With v2-sregTM, we obtain for a slab model of the (101̄0) surface of Ca₃IrAl₃Si₂ (about 12 Å thick (on the ordered crystal's own axes), with Ba for the outermost Ca) a work function of 2.17 eV.
Calculations on TiAu₈ [I4/mmm, No. 139] with r2SCAN+SOC yield a density of states within about 0.4 eV of the Fermi level of 0.645 states/eV per atom.
With r2SCAN, we obtain for a neutral Ag vacancy in MgAgCl3 [P21/m] (40-atom cell) (remark: doubtful) a net spin moment of the cell of 1 μB.
With LDA, we obtain for vanadium incorporated on the scandium sublattice (12-fold site) in Sc₄CSe₃ [Cmmm, No. 65] (1 in 16) a density of states within about 0.4 eV of the Fermi level of 0.422 states/eV per atom, a spin polarisation near the Fermi level of 7.26 %, a net spin moment of the cell of 1.686 μB and a largest spin moment on one atom of 1.938 μB.
Calculations on a neutral gallium self-interstitial in Ga₄AlP₃Sb₂ [Cm, No. 8] (30-atom cell, from the pure elements) with PBEsol yield a formation energy of 2.23 eV.
With PET-OMat-S+D3(BJ) (machine-learned potential), we obtain for calcium incorporated on the gallium sublattice (4-fold site) in monoclinic Ga₂O₃ (1 in 12) a substitution energy of 0.36 eV.
Calculations on the (100) surface of SrCu₂SiS₄ [I4̄2m, No. 121] (12.3 Å film) with HSE06 yield an electron affinity of 2.99 eV.
Calculations on gold incorporated on the cadmium sublattice (site 5 of 5) in Cd₅ZnSe₅Te [Pmm2, No. 25] (1 in 10) with HSE06 (remark: doubtful: a missing or small moment may come from starting with too little spin, or none) yield a net spin moment of the cell of 0.000 μB and a largest spin moment on one atom of 0.000 μB.
Calculations on a neutral silicon vacancy (site 4 of 6) in Si₁₁C [P4̄m2, No. 115] (48-atom cell) with GFN1-xTB (tight binding) yield a density of states within about 0.4 eV of the Fermi level of 0.261 states/eV per atom.
Calculations on a neutral hafnium-on-niobium antisite (site 1 of 3) in HfNb₃WC₅ [R3m, No. 160] (40-atom cell) with PBEsol yield a density of states within about 0.4 eV of the Fermi level of 0.321 states/eV per atom.
With MACE-MPA-0 (machine-learned potential), we obtain for CaLa₂ZrO₆ [P2₁/c, No. 14] a shear modulus (Hill average) of 57.20 GPa, a Young's modulus (Hill average) of 149.2 GPa, a Poisson's ratio (Hill average) of 0.304, a longitudinal speed of sound in a polycrystal of 6.007 km/s, a transverse speed of sound in a polycrystal of 3.187 km/s and an elastic Debye temperature of 431.0 K.
With HSE06, we obtain for the (112̄0) surface of BaMgAsH [P3m1, No. 156] (4.5 Å film) a surface energy of 0.70 J/m².
Calculations on Ta₂Nb [P3̄m1, No. 164] with LDA (VWN) yield a density of states within about 0.2 eV of the Fermi level of 1.310 states/eV per atom and a mean Fermi velocity of 3.762 10⁵ m/s.
Calculations on CaHf2Ni9 [C2/m] with r2SCAN yield a lattice constant a of 8.400 Å, a lattice constant b of 4.849 Å and a lattice constant c of 8.292 Å.
Calculations on the (010) surface of Ru₃Co₂Ni₂ [Cm, No. 8] (5.1 Å film) with HSE06 (remark: doubtful: it includes the strain energy of another functional's geometry) yield a surface energy of 2.26 J/m².
Calculations on D022 NbPd₃ [I4/mmm, No. 139] with LDA yield a density of states within about 0.4 eV of the Fermi level of 0.521 states/eV per atom.
Calculations on PdAu3Al [C2/m] with HSE06 yield a density of states within about 0.4 eV of the Fermi level of 0.253 states/eV per atom.
Calculations on the (010) surface of Sr6GeN2 [C2/m] (5.3 Å film) with PET-OMAD-S (machine-learned potential) yield a surface energy of 0.23 J/m².
With r2SCAN, we obtain for cadmium incorporated on the silver sublattice (next to 2 Ag and 10 Au) in Au₇Ag₃ [C2/m, No. 12] (6.67% Cd) a lattice constant a of 14.87 Å, a lattice constant b of 4.113 Å, a lattice constant c of 5.811 Å, a mean distance from the doped site to its 12 nearest neighbours of 2.921 Å and a change in volume per atom of 0.228 %.
With HSE06, we obtain for SnGe₂ZnO₄ [Pm, No. 6] (remark: doubtful: it includes the strain energy of another functional's geometry) an energy of mixing from Sn3ZnO4 and Ge3ZnO4 in the Pm structure of -2.591 meV/atom.
Calculations on platinum incorporated on the ruthenium sublattice in skutterudite LaRu₄As₁₂ (1 in 8) with r2SCAN yield a density of states within about 0.4 eV of the Fermi level of 0.123 states/eV per atom.
With PBEsol, we obtain for Pd6CuIn5 [C2/m] a density of states within about 0.4 eV of the Fermi level of 0.377 states/eV per atom.
With r2SCAN+SOC, we obtain for gallium incorporated on the indium sublattice in Ni₉InSb₂ [P4/mmm, No. 123] (1 in 4) (remark: doubtful: it includes the strain energy of another functional's geometry) a substitution energy of -0.70 eV.
Calculations on cobalt incorporated on the platinum sublattice (4-fold site) in Sr₂MnPt₃Si₄ [C222, No. 21] (1 in 9) with r2SCAN+rVV10 (remark: doubtful) yield a substitution energy of 1.99 eV.
Calculations on KAs2 [C2/m] with HSE06 yield a calculated smallest direct gap of 1.161 eV.
With HISS, we obtain for the (100) surface of Rb₂CuAuCl₂Br₄ [I4/mmm, No. 139] (3.7 Å film) a calculated smallest direct gap of 2.091 eV.
Calculations on a neutral carbon vacancy (next to 2 Hf, 3 Ta and 1 V) in HfTa₄VC₄ [P2/m, No. 10] (30-atom cell) with LDA yield a density of states within about 0.4 eV of the Fermi level of 0.409 states/eV per atom.
Experiment gives undoped YVO4 (zircon, I41/amd) a band gap of 3.8 eV (single crystal, optical absorption and reflectance). With HSE06, we obtain for gadolinium incorporated on the yttrium sublattice in scheelite-type YVO₄ (1 in 4) a calculated widest gap near the Fermi level of 4.534 eV, a calculated gap between filled and empty levels of 4.534 eV, a net spin moment of the cell of 7 μB and a largest spin moment on one atom of 6.953 μB.
With PBEsol, we obtain for the (010) surface of ZrCuSn [Pnma, No. 62] (8.6 Å film) a density of states within about 0.2 eV of the Fermi level of 0.669 states/eV per atom.
With PBEsol, we obtain for a neutral zinc vacancy in Y₃PdZn₃Si₂ [P31m, No. 157] (27-atom cell, from the pure elements) a formation energy of 1.80 eV.
Calculations on a neutral strontium vacancy (site 2 of 2) in Sr₄HfCoO₈ [Cmmm, No. 65] (28-atom cell) with r2SCAN (remark: doubtful) yield a net spin moment of the cell of 4 μB and a largest spin moment on one atom of 1.338 μB.
Calculations on nitrogen incorporated on the oxygen sublattice (3-fold site) in a sheet of MnTeMoO₆ (1 in 24) with PBEsol (remark: not the ground state; doubtful) yield an electron affinity of 5.45 eV.